r2SCAN+D3(BJ) predicts that rhombohedral Sb2Te3 (-1.6% [1-100] uniaxial strain) has a mean lateral strain ε_lat of 0.535 %.
DFT (PBEsol) predicts that Ga2Al3As3Sb2 [Imm2] (+3% equibiaxial strain in (001)) has a minimum optical phonon frequency ω_min at the Γ point (imaginary modes negative) of 51.27 cm⁻¹.
PET-MAD-S 1.6 (machine-learned potential) gives Zr6WPt [I4/mmm] (remark: without LO-TO splitting) a highest-frequency Γ mode without LO–TO splitting of 192 cm⁻¹.
PET-MAD-S 1.6 (machine-learned potential) predicts that Au10ZnAg [C2/m] has a polycrystalline shear wave velocity of 1.069 km s⁻¹ and an elastic Debye temperature θD of 139.2 K.
HSE06 hybrid DFT predicts that Cu2SnS3 [Imm2] (+2% equibiaxial strain in (001)) (remark: doubtful) has a calculated direct gap Eg,dir of 0.554 eV.
RPA@r2SCAN predicts that Bi2TlO4F [C2/m] has a formation energy from the elements of -1.3 eV atom⁻¹.
vdW-DF gives CaScTiPt2 [I-4m2] a density of states within about 0.2 eV of the Fermi energy of 0.908 states/eV per atom.
TASK predicts that tetragonal CHN [I4mm] (at 6 GPa) has a calculated direct gap Eg,dir of 6.867 eV.
HSE06 hybrid DFT predicts that HfTiGe2C4 [P3m1] (remark: doubtful) has a reciprocal of the direction-averaged inverse hole effective mass of 0.468 m_0.
DFT (PBEsol) gives RbCsAg2Au2P2 [C2] a calculated bandgap of 0.8 eV.
DFT (PBEsol) predicts that Ba2CaRuS6 [I4/m] has an atomic volume of 23 Å^3/atom.
MACE-MPA-0 (machine-learned potential) predicts that LiPt2Au9 [P-3m1] has a modulus of rigidity (Hill average) of 30.41 GPa, an E_VRH of 84.85 GPa, an elastic stiffness c11 of 190.8 GPa, an elastic stiffness c12 of 118.1 GPa, an elastic stiffness c13 of 103.9 GPa and an elastic stiffness c33 of 180.5 GPa.
rVV10 gives TiSn3S8 [P2/m] a modulus of rigidity (Hill average) of 20.22 GPa, an E_VRH of 51.31 GPa and a νH of 0.269.
optB88-vdW predicts that CsCaP [P4/nmm] has an elastic Debye temperature θD of 207.2 K.
HSE06 hybrid DFT predicts that Mg2Zn2S3Te [P3m1] (lattice fixed to that of Cd2Zn2S3Te) has a calculated bandgap of 1.0 eV.
HSE06 hybrid DFT predicts that In2S2Se [I41md] has a calculated bandgap of 2.7 eV.
PET-MAD-S 1.6 (machine-learned potential) predicts that KPt2P2 [I4/mmm] has a compression modulus of 36 GPa.
DFT (PBEsol) gives RbScF2Br2 [P4/mmm] an atomic volume of 25 Å^3/atom.
Experimentally, unstrained NbN (Fm-3m) has a volume of 10.50 Å³/atom (diffraction). r2SCAN meta-GGA gives NbN [I41md] (+1.2% equibiaxial strain in (001)) an atomic volume of 11 Å^3/atom.
DFT (PBEsol) gives LuHfN [P-6m2] a density of states within about 0.2 eV of the Fermi energy of 0.369 states/eV per atom, a modulus of rigidity (Hill average) of 83.71 GPa, an E_VRH of 206.9 GPa, an elastic stiffness c11 of 296.3 GPa, an elastic stiffness c12 of 80.04 GPa and an elastic stiffness c13 of 48.71 GPa.
HSE06 hybrid DFT gives Sc2RhPt [P4/mmm] a minimum optical phonon frequency ω_min at the Γ point (imaginary modes negative) of 96.02 cm⁻¹.
r2SCAN meta-GGA predicts that YZn3Ru2 [Cmmm] (on the lattice of YZn3Co2) has an average nearest-neighbor distance of 2.563 Å and a mean Ru-site bond distance (CN = 8) of 2.517 Å.
HSE06 hybrid DFT gives BeCdHgS3 [Cm] a calculated bandgap of 2.1 eV.
PET-MAD-S 1.6 (machine-learned potential) gives LaRhP [I41md] a formation energy from the elements of -1.4 eV atom⁻¹.
BEEF-vdW predicts that Sr2BN2Br [R-3m] has an atomic volume of 23 Å^3/atom.
r2SCAN+D3(BJ) gives InSiTe3 [P-31m] (-0.8% [1-100] uniaxial strain) a minimum optical phonon frequency ω_min at the Γ point (imaginary modes negative) of 38.34 cm⁻¹.
BEEF-vdW predicts that Lu2SnN [R-3m] has a density of states within about 0.2 eV of the Fermi energy of 0.271 states/eV per atom and an average electron speed at the Fermi level of 6.319 10⁵ m/s.
DFT (PBEsol) gives CaAg3Ga2 [Cmmm] (-1% equibiaxial strain in (001)) an atomic volume of 19 Å^3/atom.
r2SCAN meta-GGA predicts that CsRb2As [Fm-3m] has a calculated direct gap Eg,dir of 1.347 eV.
mTASK predicts that Ti3ZnAl3Si2 [P-62m] (on the lattice of Sc3ZnAl3Si2) has a density of states within about 0.2 eV of the Fermi energy of 0.449 states/eV per atom, a degree of spin polarisation around EF of 26.03 % and a largest local spin magnetic moment μ_spin of 1.302 μ_B.
DFT (PBEsol) predicts that Ag2CdSiSe3Te [Cm] (-3% equibiaxial strain in (100)) (remark: without LO-TO splitting) has a highest-frequency Γ mode without LO–TO splitting of 412 cm⁻¹.
SCAN gives GaAl3N3As [P3m1] an atomic volume of 13 Å^3/atom.